[HSE06] Ba2ThS6 in #137: calculated least direct gap = 2.33 eV; vs lab value: band gap = 2.46 eV (optical measurement)
[r2SCAN] Ni2Be2Al in #139: net magnetic moment = 0.00 μB/atom
[r²SCAN+rVV10] CuCl in Pa-3: formation energy = -0.57 eV/atom; vs lab value: CuCl (zincblende, F-43m): formation enthalpy = -134.7 kJ/mol (298 K)
[r2SCAN] LiLa6Al3Se14 in #143: calculated band gap = 2.39 eV
[r2SCAN] strontium bromide (SrBr2) in #29: hydrostatic piezoelectric coefficient = 13.2 pC/N, least principal strain coefficient in a field along the polar axis = -4.0 pC/N, largest piezoelectric shear coefficient = 13.0 pC/N, largest coupling of a shear thickness vibration = 2.5 %
[r²SCAN+rVV10] LaCuP2 in #139: volume = 18.7 Å³/atom
[r2SCAN] NeCaF2 in #225: volume = 11.5 Å³/atom
[r2SCAN] SiICl in #12: formation energy = -0.72 eV/atom
[PBEsol, harmonic] Li3SmSb2 in #164: mean force constant of Sb by PBEsol = 92 N/m
[r²SCAN+rVV10] AuInS2 in #166: formation energy = -0.51 eV/atom
[Boltzmann equation in r²SCAN] hexagonal lithium antimonide in #194: mean lattice thermal conductivity at 300 K by the Boltzmann equation in r2SCAN = 2.86 W/(m K); vs lab value: Li3Sb (Fm-3m): thermal conductivity = 2 W/(m K) (polycrystal, 98% dense, 300 K, less the electrons' part, laser flash with Dulong-Petit heat capacity)
[r2SCAN] Ta2W2Al11 in #12: spin polarisation of the current, negative for the minority spin = 0.0 %, lowest plasma frequency of any direction = 1.43 eV, highest plasma frequency of any direction = 2.09 eV, resistivity times mean free path = 38.1 10⁻¹⁶ Ω m², resistivity times mean free path, along the best axis = 28.3 10⁻¹⁶ Ω m², resistivity times mean free path, along the worst axis = 54.8 10⁻¹⁶ Ω m²